Computed values

crystal & space group & system & method & remark & result & experiment \\
\hline
zircon-type BTaO4 & - & - & PBE & - & V/N 9.1 Å^3/atom & volume 8.82 Å³/atom (diffraction) \\
ordered PbSe0.5Te0.5 & P-1, #2 & - & PBEsol & - & cell length a 4.429 angstrom; lattice constant b 7.655 angstrom; unit cell dimension c 11.71 angstrom & - \\
As1 Ir2 S2 Sb1 & P2_1, #4 & - & PBEsol & - & formation enthalpy -0.58 eV atom⁻¹ & - \\
hexagonal diamond Si & P63/mmc & (10-10) surface, 16.6 Å film, hydrogen-capped & PET-OMat-S (machine-learned potential) & - & surface energy γ relative to the bulk crystal and gas-phase H2 0.081 J/m^2 & - \\
Cu2O & Pn-3m & (111) surface, 7.3 Å film & PBE+U+D3(BJ) & - & valence band maximum below the vacuum level 4.75 eV & ionisation energy 5.62 eV (cuprite, simple cubic, (111) face, 300 K, photoemission with 6 eV laser light) \\
Sc2PtLi & Fm-3m & (110) surface, 9.3 Å film & MACE-MPA-0 (machine-learned potential) & - & surface energy per unit area 1.04 J/m^2 & - \\
Na2CdSnTe4 & I-42m & (100) surface, 8.2 Å film & HSE06@PBE & - & EA 4.23 eV & - \\
In1 N2 Y1 & P4/mmm, #123 & (110) facet, 4.8 Å thick layer & vdW-DF-cx & - & vacuum work function 3.53 eV & - \\
ordered Sn1.5Ge1.5H & - & two-dimensional (2D) nanosheet, Br substitution at the outermost H sites & r2SCAN & - & vacuum work function 5.55 eV & - \\
ordered GaSe0.5S0.5 & - & two-dimensional (2D) nanosheet & PBE & doubtful: the cell and its end members may not have kept one structure & ΔE_mix vs. isostructural 2D GaSe and 2D GaS 2.478 meV/atom & - \\
O6 Si2 Sn1 & C222, #21 & - & r2SCAN & - & harmonic mean of the directional hole effective masses 1.960 mₑ & - \\
Al1 In2 N1 Sb2 & I-4m2, #119 & (100) facet, 6.2 Å thick layer & PBEsol & - & DOS near EF (about ±0.2 eV) 0.231 states/eV per atom & - \\